First-principles data

formula	space group	system	theory	remark	top zone-centre optical mode [cm^-1]	experiment
trigonal BeZn2Se3	P3m1, trigonal	-	r2SCAN meta-GGA	without LO-TO splitting	519	BeZn2Se3 (alloy, F-43m): highest zone-centre phonon 466 cm⁻¹ (Raman backscattering)
monoclinic ordered Ga0.25Al0.75P0.75As0.25	Pm, monoclinic	-	r2SCAN meta-GGA	without LO-TO splitting	434	-
RuCuNiAl3	P3m1	-	GGA-PBEsol	without LO-TO splitting	348	-
cubic MgZrAuZn	F-43m, cubic	-	GGA-PBEsol	without LO-TO splitting	248	-
orthorhombic Na2CuAs	Cmcm, orthorhombic	+2% uniaxial strain along [001]	DFT-LDA	without LO-TO splitting	310	-
Cu2ZnGeTe3S	Cm	+3.6% uniaxial strain along [010]	PET-OMAD-S (machine-learned potential)	without LO-TO splitting	302	-
rhombohedral CdPb2Zn2Se5	R3m, rhombohedral	on the lattice of CdHg2Zn2Se5	SevenNet-l3i5 (machine-learned potential)	without LO-TO splitting	226	-
TlSiS3	P-31m	-	HSE06+D3	without LO-TO splitting	559	-